DFT results

Calculations on tetragonal GeSiS4 (space group No. 82) with WC yield a V/N of 22.6 A^3/atom. Calculations on trigonal Hf2S3Se (space group No. 164) with MACE-MPA-0+D3(BJ) (machine-learned potential) yield a V/N of 22.2 A^3/atom. With MACE-MPA-0 (machine-learned potential), we obtain for Mo2MnSi (space group Fm-3m) (remark: not the ground state) a V/N of 13.4 A^3/atom. With PBE, we obtain for A15 Mo3Pt (space group Pm-3n) a V/N of 15.7 A^3/atom. In experiments on Mo3Pt (Pm-3n), the volume is 15.50 Å³/atom (diffraction). Calculations on hexagonal CrTaS4 (space group No. 187) with rev-vdW-DF2 yield a V/N of 17.7 A^3/atom. With PET-OMat-S (machine-learned potential), we obtain for orthorhombic HfPdSi (space group No. 62) a V/N of 16.3 A^3/atom. In the lab, it shows a volume of 16.05 Å³/atom (diffraction). With MACE-MPA-0 (machine-learned potential), we obtain for tetragonal Ca2InTaO6 (space group No. 87) a V/N of 13.2 A^3/atom. Calculations on tetragonal Tl2Na2PBr (space group No. 99) with LDA yield a V/N of 26.1 A^3/atom. With revPBE+D3(BJ), we obtain for trigonal Al3PAs2 (space group No. 156) a V/N of 21.3 A^3/atom. With LAK, we obtain for wurtzite GaN (space group P63mc) a V/N of 11.8 A^3/atom. In experiments on it, the volume is 11.52 Å³/atom (diffraction). Calculations on rhombohedral Na2Br3 (space group No. 167) with PET-OMat-S (machine-learned potential) (remark: doubtful: it relaxed to a cell whose proportions differ from the given one's by over 8%) yield a V/N of 31.0 A^3/atom. Calculations on orthorhombic Ba2SI2 (space group No. 72) (-3% strain applied along the [010] axis) with PBE yield a V/N of 46.0 A^3/atom. Calculations on trigonal YLuO3 (space group No. 156) ((11-20) plane strained biaxially by +1%) with PBE yield a V/N of 13.4 A^3/atom. Calculations on cubic MgCdIn4O8 (space group No. 216) with MACE-MPA-0 (machine-learned potential) yield a V/N of 13.8 A^3/atom. Calculations on cubic Cd3MnO4 (space group No. 221) (-4.5% strain applied along the [001] axis) with PBEsol yield a V/N of 12.4 A^3/atom. Calculations on monoclinic Sn2Ge3Si3 (space group No. 6) with PBE yield a V/N of 25.4 A^3/atom.